In2GaN2As (Imm2); PET-OMat-S (machine-learned potential); enthalpy of formation: 0.01 eV per atom
Pt2Ga3 (P-3m1); PET-MAD-S 1.6 (machine-learned potential); volume per atom: 16.4 Å3/atom; vs lab value: volume = 15.95 Å³/atom (diffraction)
aluminum arsenide (Cmc2_1); DFT (LDA) (remark: doubtful); a: 3.977 angstrom; cell length b: 6.885 angstrom; cell parameter along the c axis: 6.538 angstrom; mean distance to the closest neighbouring atom: 2.438 angstrom
TiTaCo3Al3 (P-4m2), neutral Ti-on-Ta antisite, 32-atom host supercell, chemical potentials taken from the elemental phases; MACE-MPA-0 (machine-learned potential); defect formation energy: -0.68 eV
α′-FeCo; DFT-PBEsol; a: 2.802 angstrom; crystallographic density Dx: 8.668 g cm⁻³; mean distance to the closest neighbouring atom: 2.426 angstrom; avg. distance from Fe to its 8 NNs: 2.426 angstrom; vs lab value: a = 2.855 Å (CsCl type (B2)), density = 8.2 g/cm³ (wairauite)
TiW7 (Cmmm); DFT-PBEsol; N(E) within ~0.2 eV of EF: 0.564 states/eV per atom
TiPtS2Se2 (P-3m1); rev-vdW-DF2; a: 3.584 angstrom; cell parameter along the c axis: 10.95 angstrom
SnPbS2 (P4/mmm), (110) slab, slab thickness = 11.7 Å; DFT-PBE (remark: doubtful: it includes the strain energy of another functional's geometry); surface energy: 0.08 J m⁻²
rhombohedral BiAlO3 (R3c); DFT-HSE06; calculated largest energy gap near the Fermi level: 3.907 eV; calculated E_LUMO − E_HOMO: 3.907 eV
CrGaO3 (R3c), neutral Ga-on-Cr antisite, 40-site supercell; DFT-r2SCAN; average nearest-neighbor outward relaxation at the defect site: -0.005 angstrom; maximum atomic displacement in the host lattice: 0.024 angstrom
α-cristobalite silicon dioxide; DFT-PBEsol (remark: doubtful); volume per atom: 14.6 Å3/atom; vs lab value: volume = 14.27 Å³/atom (296 K, diffraction)
InAl2Sb3 (P3m1), neutral Cu interstitial, 24-atom host supercell, chemical potentials taken from the elemental phases; PBEsol+D3(BJ) (remark: doubtful: it includes the strain energy of another functional's geometry); defect formation energy: 1.41 eV